GFN1-xTB (tight binding) gives brookite TiO2 (+3% [010] uniaxial strain) (remark: doubtful) an electron effective mass m* of 2.90 m0. Measurements on unstrained TiO2 (anatase, I41/amd) find an electron mass of 1 m_e (approximate).
optB88-vdW predicts that NbSnS2Se2 (P3m1) has a density of states within about 0.2 eV of the Fermi energy of 0.421 states/eV per atom.
MACE-MPA-0 (machine-learned potential) gives Ga3As2Sb (P3m1) a formation energy from the elements of -0.26 eV atom⁻¹.
PBE+D3(BJ) predicts that VWMo2S8 (P-6m2) has a formation energy from the elements of -1.00 eV atom⁻¹.
PBE+U predicts that cubic PbTiO3 (Pm-3m) has a calculated Eg of 1.98 eV.
MACE-MPA-0+D3(BJ) (machine-learned potential) gives ordered WSe1.25Te0.75 (Cm) (uniaxial strain ∥ [001]: +1.5%, transverse dimensions constant) a strain energy Es of 2.606 meV/atom and a σ (uniaxial, tension positive) of 2.496 GPa.
PBEsol gives MgS (P63mc) (+2% (0001) biaxial strain) a unit cell dimension a of 4.083 Å, a lattice parameter c of 25.56 Å, a theoretical density of 2.029 g cm⁻³, an average nearest-neighbor distance of 2.454 Å, a minimum first-shell distance around Mg of 2.446 Å and a longest Mg–neighbour distance in the first coordination sphere of 2.473 Å. Experimentally, unstrained MgS (cubic, Fm-3m) has a density of 2.68 g/cm³ (theoretical density).
optB88-vdW gives L12 MnNi3 (Pm-3m) a bulk modulus B0 of 195 GPa.
PBEsol predicts that CrTaS4 (Cmmm) (-0.75% [010] uniaxial strain) has a unit cell dimension a of 7.994 Å, a lattice constant b of 8.096 Å, a lattice parameter c of 3.396 Å, a theoretical density of 5.457 g cm⁻³, an average nearest-neighbor distance of 2.332 Å and a minimum first-shell distance around Cr of 2.297 Å.
HSE06@PBE predicts that W2TeO9 (Cmmm) (at a pressure of 10 GPa) has a calculated Eg of 2.33 eV.
rSCAN gives HFeO2 (Pmn21) (+6.75% shear, axes [100] and [001]) a magnetic moment per atom of 0.25 μB/atom.
PBE gives NbAs (I41md) (remark: without LO-TO splitting) a highest optical phonon frequency at Γ of 258 1/cm. When it is measured, the highest zone-centre phonon is 275 cm⁻¹ (body-centred tetragonal, non-centrosymmetric (C4v), single crystal, 300 K, Raman spectroscopy).
vdW-DF-C09 gives fluorite-type NiSi2 a DOS at the Fermi level of 0.295 states/eV per atom and an average Fermi velocity of 6.917 10⁵ m/s.
PBE predicts that Sr2PtSO6 (I4/m) has an electron effective mass m* of 1.21 m0.
PBE gives HfZrNbN3 (P3m1) (+3% [0001] uniaxial strain) a density of states within about 0.2 eV of the Fermi energy of 0.348 states/eV per atom and a σ (uniaxial, tension positive) of 9.094 GPa.
r2SCAN predicts that SbTiNbO6 (P-1) (-0.5% (001) biaxial strain) has a longest Ti–neighbour distance in the first coordination sphere of 2.160 Å and a perpendicular strain ε⊥ along the (001) normal of 0.326 %.